Simulation summary

Crystal, Space group, Case, Method, Calculated band-gap energy [eV], expt.
beta-titanium(III) bromide, -, under 1 GPa, PBEsol+DMFT, 0.00, -
BeO, P42/mnm, "+2% biaxial strain in the (110) plane, other dimensions held", r2SCAN, 7.63, "unstrained BeO (wurtzite, P63mc): band gap = 10.6 eV"
RuNi7, "Fm-3m, cubic", -, WC, 0.00, -
MgCu2GeSe4, "I-42m, tetragonal", -, HSE06, 1.31, -
Al3PSb2, "I-4m2, tetragonal", -, LAK, 1.42, -
Ga2AlAsTe3, "Cm, monoclinic", -, SG4, 0.18, -
Mg2CdZn2Se5, "I-4m2, tetragonal", constrained to the Mg2CdZn2S5 lattice, HSE06, 3.12, -
HfPdIn, Cmcm, -, LDA, 0.00, -
In3GaP2As2, "Amm2, orthorhombic", "+2.25% shear, axes [100] and [010]", evGW@r2SCAN, 0.84, -
Ga2In2Te5Se, Cm, -, B3PW91, 1.24, -
Na2NiO2, "R-3m, rhombohedral", constrained to the Ag2NiO2 lattice, rev-vdW-DF2, 0.00, -
CsLiMgO2, C2/m, -, DD-r2SCANH, 6.46, -
Ag2CaCl4, "C2/m, monoclinic", -, GW (G0W0 from r2SCAN), 4.54, -
In4AlPAs4, Imm2, "+3% uniaxial strain along [100], other dimensions held", HSE06, 0.70, -
SrCaPt3Zn, "R3m, rhombohedral", -0.75% [1-100] uniaxial strain, PBEsol, 0.00, -
Sc2GeSb2Te7, "P-3m1, trigonal", -, B3PW91, 1.11, -